DFT results

Cu2GaAlS4 in I-4 / HSE06 with spin-orbit coupling / calculated band-gap energy: 2.6 eV
alpha-triberyllium dinitride / HSE06 hybrid DFT / calculated band-gap energy: 4.6 eV [experiment: Be3N2 (Ia-3): band gap = 3.8 eV (film, ellipsometry)]
NaCuO2 (sodium cuprate(III)) in C2/m / HSE06 hybrid DFT / calculated band-gap energy: 2.5 eV
Cu2MnI4 in I-42m / HSEsol / calculated band-gap energy: 3.2 eV
Cu2GeTeS2 in Cc / HSE06 hybrid DFT / calculated band-gap energy: 1.2 eV
Heusler LuCu2In in Fm-3m / HSE06 hybrid DFT / calculated band-gap energy: 0.0 eV
SiAs4Te8 in F-43m / HSE06 hybrid DFT / calculated band-gap energy: 0.7 eV
Hg2Cd3SeS4 in I-4m2 / HSE06 hybrid DFT / calculated band-gap energy: 1.0 eV
BiInS3 in P21/m / GW (G₀W₀@HSE06) / calculated band-gap energy: 2.2 eV [experiment: BiInS3 (Pnma): band gap = 1.3 eV (film, 500 nm, optical absorption)]
orthorhombic barium digermanide / G0W0 with spin-orbit coupling / calculated band-gap energy: 1.1 eV [experiment: band gap = 1.0 eV (orthorhombic)]
ordered Zr0.5Ti0.5Se2 in P2/m / r²SCAN+rVV10 / calculated band-gap energy: 0.0 eV
HfMoP in P-62m / r2SCAN meta-GGA / calculated band-gap energy: 0.0 eV
ordered GeSe0.5S0.5 in R3m / HSE06 hybrid DFT / calculated band-gap energy: 0.7 eV [experiment: GeSe0.5S0.5 (alloy, Pnma): band gap = 1.38 eV (polarised absorption and photoreflectance)]
AgIn2SbTe2 in I-4m2 / r²SCAN+rVV10 / calculated band-gap energy: 0.1 eV
Ti4Cr2Ge5 in Ibam / r2SCAN meta-GGA / calculated band-gap energy: 0.0 eV
ordered Sn0.125Ge0.875 in P-43m / r2SCAN meta-GGA / calculated band-gap energy: 0.0 eV [experiment: Sn0.125Ge0.875 (alloy, Fd-3m): band gap = 0.44 eV (film, 295 K, micro-photoluminescence peak of the direct band-edge emission)]